Computed values

* (0 1 0) ordered In₀.₅Ga₀.₅P₀.₅As₀.₅ surface [Pm], 6.1 Å film: HSE06@PBE calculated minimum direct band gap 1.090 eV
* NbSiC₂ [P3m1], Bi incorporated on the Si sublattice (site 2 of 3), 11.1% Bi: PBE electronic density of states near the Fermi level (within about 0.4 eV) 0.347 states/eV per atom
* Al₆Sb₂PAs₃ [P31m]: PBEsol formation energy per atom -0.32 eV per atom
* ZnSiO3 [R32], neutral Si vacancy, 40-atom cell, from the pure elements: MACE-MPA-0 (machine-learned potential) E_form 10.37 eV
* ordered Ge₀.₂₅Si₀.₇₅O₂ [P2/m], N incorporated on the O sublattice (site 3 of 4), 1 in 32: r2SCAN total spin moment per cell 1 μB, largest single-site spin moment (m_max) 0.602 μB
* (1 0 0) Mo₂CoS₄ surface [C2/m], 16.9 Å film: PBE mean NN distance 2.299 Å, film thickness measured between the outermost atomic centers 15.90 Å, minimum distance between any two atoms 2.202 Å
* Ga₃Al₄P₇ [R3m], Sn incorporated on the P sublattice (site 4 of 7), 3.57% Sn: PBEsol (remark: doubtful: the moment doesn't fit the electron count, so bands are partly filled on this k-mesh) calculated largest gap near E_F 0.295 eV, calculated electronic gap between occupied and empty levels 0.000 eV
* (112̄0) ordered AlAs₀.₅Sb₀.₅ surface [R3m], 10.5 Å film: r2SCAN mean NN distance 2.496 Å, film thickness measured between the outermost atomic centers 9.228 Å, minimum distance between any two atoms 2.415 Å
* NbSi₂C₃ [P3m1], N incorporated on the C sublattice (next to 1 Nb and 3 Si), 1 in 12: rSCAN (remark: doubtful: it includes the strain energy of another functional's geometry) substitutional energy -1.65 eV
* ordered HfSe₁.₅S₁.₅ [Pm], 2D form, 2 layers: PBE+D3(BJ) energy of cleavage 0.43 J m⁻²
* Fe₂O₃ [R3̄c]: PBE+U largest single-site spin moment (m_max) 4.222 μB [observed: Fe2O3 (α, R-3c): ordered moment = 4.9 μB (for Fe, 4.2 K)]
* (1 1 0) LaSO surface [Cmce], 10.7 Å film: PBEsol valence band maximum below the vacuum level 3.54 eV
* In2Al3P5 [Imm2]: HSEsol calculated electronic band gap 1.84 eV
* Ti2HfCN2 [I4/mmm], (110) surface, 6.6 Å film: PBEsol workfunction 3.07 eV
* Zn₂PCl, 2D form: PBEsol unit-cell parameter a 3.925 Å, mean NN distance 2.322 Å, thickness between the outermost atoms 3.423 Å, mean bond length at the Cl site for 3-fold coordination 2.526 Å
* ZrSn₃S₈ [P2/m], 2D form, 2 layers: r²SCAN+D3(BJ) energy of cleavage 0.32 J m⁻²
* Sb2SeTe2 [R3m]: PBE+D3(BJ) unit-cell parameter a 4.193 Å, unit cell dimension c 29.09 Å, calculated density 6.496 g/cm³, mean NN distance 2.953 Å, mean interlayer d-spacing 9.698 Å
* thortveitite-type Mg2As2O7 [C2/m], (110) surface, 10.3 Å film: HSE06 valence band maximum below the vacuum level 8.97 eV
* (0 1 0) ordered In₀.₈Ga₀.₂P₀.₈As₀.₂ surface [Cm], 8.2 Å film: SCAN valence band maximum below the vacuum level 5.40 eV
* TiVO₄ [I4̄m2]: PBE (remark: without LO-TO splitting) highest-frequency Γ mode without LO–TO splitting 593 cm-1
* Fe4CoPtNi2 [P4/mmm], B substituting for Ni (next to 8 Fe and 4 Pt), 1 in 8: r2SCAN electronic density of states near the Fermi level (within about 0.4 eV) 0.667 states/eV per atom, spin polarization near E_F -57.49 %, total spin moment per cell 57.33 μB, largest single-site spin moment (m_max) 2.947 μB
* ordered Ge₁.₅Si₁.₅N₄ [R3], neutral N monovacancy (next to 3 Ge), 28-atom cell, from the pure elements: PBEsol (remark: doubtful) E_form 2.67 eV
* TiH₂, (101) surface slab, about 8 Å thick, with O for the outermost H: PBEsol workfunction 4.93 eV
* TaW, (100) surface slab, about 11 Å thick: rev-vdW-DF2 electronic density of states near the Fermi level (within about 0.2 eV) 0.954 states/eV per atom
* Ca2Mg2OF6 [Pmmn]: PBEsol mean bond length at the Ca site for 7-fold coordination 2.291 Å
* NaLiY2Se4 [C2/m]: MACE-MPA-0 (machine-learned potential) arithmetic mean of the Voigt and Reuss shear moduli 22.59 GPa, Hill-averaged Young's modulus 56.53 GPa, Poisson's ratio (Voigt–Reuss–Hill average) 0.251, polycrystalline longitudinal sound velocity 3.943 km s⁻¹, transverse elastic wave velocity in the polycrystal 2.272 km s⁻¹, Debye temperature Θ_D from the average sound velocity 257.4 K
* ordered In₀.₅Ga₀.₅N [P3m1], P incorporated on the N sublattice (next to 1 Ga and 3 In), 1 in 18: r2SCAN calculated largest gap near E_F 0.450 eV, calculated electronic gap between occupied and empty levels 0.172 eV [observed: In0.5Ga0.5N (alloy, wurtzite, P63mc): band gap = 1.75 eV (film, 295 K, optical absorption)]
* (112̄0) PbSnSTe surface [R3m], 4.4 Å film: PET-MAD-S 1.6 (machine-learned potential) surface energy σ 0.15 J m⁻²
* GeSb₂S₂Te₂ [R3m]: rev-vdW-DF2 formation energy per atom -0.20 eV per atom
* (0 0 1) B1 CsI surface, 15.3 Å film: PBEsol electron affinity χ 1.56 eV [observed: CsI (Pm-3m): electron affinity = 0.1 eV]
* K₃NbO₈ [I4̄2m], neutral O monovacancy (5-fold site), 24-atom cell, from the pure elements: MACE-MPA-0 (machine-learned potential) E_form -0.05 eV
* (112̄0) AlB2-type VB₂ surface, 4.5 Å film: LDA (remark: doubtful: it includes the strain energy of another functional's geometry) surface energy σ 3.97 J m⁻²